Computed values

DFT (r2SCAN) gives ZrRuOsAl (F-43m) (remark: without LO-TO splitting) a top zone-centre optical mode of 294 1/cm.
DFT (PBEsol) predicts that SrTaNO2 (Ima2) (-3% (001) biaxial strain) has a calculated Eg of 0.95 eV. In the lab, unstrained SrTaNO2 (tetragonal perovskite, I4/mcm) shows a band gap of 2.1 eV (powder, diffuse reflectance).
hybrid DFT (HSE06) predicts that ordered Ta0.5Nb0.5Sn2 (I422) has a calculated Eg of 0.00 eV.
DFT (r2SCAN) predicts that RaSr2PdO5 (Immm) (uniaxially strained by +0.8% along [010]) has an atomic volume of 15.7 Å3/atom.
PET-OMat-S (machine-learned potential) gives LaAg2GeSb (P4/nmm) a formation energy per atom of -0.47 eV per atom.
mBEEF predicts that BaIn4Sb2 (C2/m) (remark: doubtful: it includes the strain energy of another functional's geometry) has a formation energy per atom of -0.34 eV per atom.
DFT (PBEsol) gives TiMnPdCd (Pmmm) (ε_biax = +1.5% in the (010) plane, all other strains zero) (remark: doubtful) a calculated Eg of 0.00 eV.
optB88-vdW gives Ni6ZnPb (P-6m2) (remark: doubtful: it includes the strain energy of another functional's geometry) a formation energy per atom of 0.08 eV per atom.
DFT (PBEsol) predicts that andalusite (Al2SiO5) (at 8 GPa) has an electron effective mass of 0.46 m₀.
DFT-LDA gives Ag7Al (I4/mmm) (remark: doubtful: it includes the strain energy of another functional's geometry) a formation energy per atom of -0.03 eV per atom.
WC predicts that InGa2Al3As6 (P3m1) has an atomic volume of 23.8 Å3/atom.
PBEsol+DMFT predicts that WMn3Te8 (R-3m) has a long-time d-shell moment in the paramagnet (maximum over sites) of 3.170 μB and a largest instantaneous d-shell moment m_inst of 3.389 μB.
DFT (PBEsol) predicts that Hf4CoP (P4/mcc) has a formation energy per atom of -0.67 eV per atom.
r2SCAN+D4 predicts that CO2 (Pa-3) (at 4 GPa) has an atomic volume of 11.3 Å3/atom. Measurements on CO2 (Pa-3) at ambient pressure find a volume of 14.82 Å³/atom (150 K, diffraction).
SevenNet-0 (machine-learned potential) gives CsH3Zn2S2O10 (C2/m) a formation energy per atom of -1.47 eV per atom.
hybrid DFT (HSE06) gives dilithium disulfide (P63/mmc) (+1.5% (0001) biaxial strain) an atomic volume of 16.7 Å3/atom.